Ca₂Mn(BO₃)₂ in #2
functional: r²SCAN+U
volume: 10.8 Å³/atom

Ag6InSb in P4/mmm
functional: r²SCAN
volume: 18.9 Å³/atom

PdPt₁₄Al in #38
functional: r²SCAN
volume: 15.2 Å³/atom

Sr₂AgCuF₈ in #2
functional: r²SCAN+U
volume: 15.1 Å³/atom

Ni₅Cu₄ in #139
functional: r²SCAN
volume: 10.9 Å³/atom

Ba₂MnS₄ in #62
functional: r²SCAN+rVV10
volume: 25.6 Å³/atom

CsAu(SeO4)2 in C2/m
functional: r²SCAN
volume: 17.1 Å³/atom

BaRhIrGe2 in I-4m2
functional: r²SCAN
volume: 21.4 Å³/atom

Y₂PdSi₃ in #69
functional: r²SCAN
volume: 19.5 Å³/atom

Na₄BaBr₆ in #63
functional: r²SCAN+rVV10
volume: 28.3 Å³/atom

Ag3GeF8 in C222
functional: r²SCAN
volume: 16.8 Å³/atom

SrFeSn₃ in #107
functional: r²SCAN
volume: 25.9 Å³/atom

Sr₂PdP in #11
functional: r²SCAN+rVV10
volume: 26.5 Å³/atom

KCeTe2 in R-3m
functional: r²SCAN+rVV10
volume: 37.7 Å³/atom

Tl₃UGe₂Se₆ in #12
functional: r²SCAN+rVV10
volume: 27.3 Å³/atom

SrMgF₄ in #88
functional: r²SCAN
volume: 14.1 Å³/atom
lab value: SrMgF4 (P21): volume = 13.31 Å³/atom (298 K, diffraction)